Simulation summary

* ScNi₂Ge₂ (I4/mmm, #139), (100) slab, 3.9 Å thick film: BEEF-vdW (remark: doubtful: it includes the strain energy of another functional's geometry) specific surface energy 1.31 J m-2
* Lu2Cu2In (P4/mbm), (100) surface, 10.9 Å film: PBEsol DOS within ~0.2 eV of EF 0.782 states/eV per atom
* Zr3Pt2PdAlIn2 (Amm2): PBEsol compression modulus 151 GPa
* MnTe₂ (Pa-3, #205): LDA DOS within ~0.4 eV of EF 1.036 states/eV per atom, spin polarization near the Fermi level -40.87 %, maximum site-projected spin moment 2.700 μB [experimental value: ordered moment = 4.28 μB (for Mn, at 4 K)]
* ZrNbTe₄ (P-3m1, #164), substitutional vanadium on the niobium site, 1 of 4 replaced: BEEF-vdW DOS within ~0.4 eV of EF 0.518 states/eV per atom, spin polarization near the Fermi level 10.26 %, net spin magnetic moment per cell 2.671 μB, maximum site-projected spin moment 1.906 μB
* Y₄Rh₃Au (P4/mmm, #123), neutral gold antisite on the rhodium site (site 1 of 2), calculated in a cell of 32 atoms: vdW-DF2 DOS within ~0.4 eV of EF 0.588 states/eV per atom
* Mn3CoNi4Al8 (I4/mmm): r2SCAN (remark: doubtful) DOS within ~0.4 eV of EF 0.450 states/eV per atom, spin polarization near the Fermi level -10.01 %, Hill shear modulus 68.90 GPa, VRH Young's modulus 173.3 GPa, maximum phonon frequency at Γ (simulation cell) 393.4 cm-1, maximum site-projected spin moment 2.971 μB
* Na₃TaS₄ (I-42m, #121), substitutional ruthenium on the tantalum site, 1 of 5 replaced: PBEsol (remark: doubtful) computed widest DOS gap near the Fermi level EF 0.976 eV
* MgYPd₄Sn₂ (R-3m, #166), (11-20) slab, 6.9 Å thick film: PBEsol work function φ 4.09 eV
* LaCuS₂ (R-3m, #166): HSE06 photon energy at which the absorption coefficient reaches 10 μm⁻¹ 3.600 eV, reflectance at 589 nm 16.91 %, real part of the complex refractive index at 589 nm 2.397, optical extinction coefficient at a wavelength of 589 nm 0.000, real part of the complex refractive index at 193 nm 2.277, optical extinction coefficient at a wavelength of 193 nm 1.254
* Ir7Cu (Fm-3m), neutral Cu vacancy, 32-atom cell, Ir-rich: HSE06 (remark: doubtful: it includes the strain energy of another functional's geometry) formation enthalpy 2.19 eV
* ordered In₀.₅Ga₀.₅O (R-3m, #166), (10-10) slab, 3.5 Å thick film: HISS specific surface energy 1.24 J m-2
* Fe₆Ga (R-3m, #166), (10-11) slab, 10.2 Å thick film: HSE06 computed band gap 0.00 eV
* CsNa₂TaSe₃S (Cm, #8): PBEsol conduction-band effective mass 0.97 m_0
* LaCrS₃ (Pnma, #62), (001) slab, 19.4 Å thick film: HSE06 maximum site-projected spin moment 3.014 μB
* Rb₂PtH₆ (Fm-3m, #225), (110) slab, 11.9 Å thick film: HSE06 specific surface energy 0.19 J m-2
* Mg2In3MnS8 (R-3m), neutral S interstitial, 28-atom cell: PBEsol DOS within ~0.4 eV of EF 0.146 states/eV per atom, spin polarization near the Fermi level 57.63 %, net spin magnetic moment per cell 8 μB, maximum site-projected spin moment 3.554 μB
* Y₅AgSeS₃ (Cm, #8): PBEsol computed band gap 0.00 eV
* orthorhombic ZnSiN2 (Pna21), Ni substituting for Si, 1 in 8: PBEsol+SOC net spin magnetic moment per cell 1.999 μB, maximum site-projected spin moment 1.091 μB, largest magnitude of the atomic orbital moment μL 0.049 μB
* Sc₄Ga₂O (I4/mmm, #139), (100) slab, 10.4 Å thick film: HSE06 (remark: doubtful: this k-mesh is coarse for a metal) work function φ 3.19 eV
* Cr₃Ni₅ (Cmmm, #65): vdW-DF-C09 (remark: doubtful) DOS within ~0.4 eV of EF 1.239 states/eV per atom, spin polarization near the Fermi level 33.44 %, maximum site-projected spin moment 1.489 μB
* LaBiO₂Te (I4mm, #107), (100) slab, 6.1 Å thick film: r2SCAN specific surface energy 0.95 J m-2
* Pb4SnTe5 (Immm): SevenNet-l3i5 (machine-learned potential) (remark: without LO-TO splitting) highest phonon wavenumber at q = 0 (without LO–TO splitting) 113 cm-1
* Si2N2O (Cmc21), Mn substituting for Si, 1 in 16: PBEsol net spin magnetic moment per cell 3 μB, maximum site-projected spin moment 2.296 μB